Simulation summary

## FePt (space group R-3m)
LDA results
net spin moment: 1.57 Bohr magnetons per atom
measured: FePt (P4/mmm): net moment = 1.7 μB/atom